Calculated properties

r²SCAN gives cubic ordered Ba<sub>0.75</sub>Sr<sub>0.25</sub>O (space group Pm-3m) an average volume per atom of 20.4 A^3/atom.

GGA-PBE predicts that rhombohedral Ba<sub>2</sub>BiTaO<sub>6</sub> (+2% (0001) biaxial strain) has an average volume per atom of 16.6 A^3/atom.

PET-MAD-S 1.6 (machine-learned potential) predicts that monoclinic Sn<sub>2</sub>Sb<sub>2</sub>SeTe<sub>4</sub> (space group Cm) has an average volume per atom of 33.3 A^3/atom.

r2SCAN+D3(BJ)-ATM gives InS (space group P63/mmc) an average volume per atom of 26.6 A^3/atom. When InS (Pnnm) is measured, the volume is 23.29 Å³/atom (diffraction).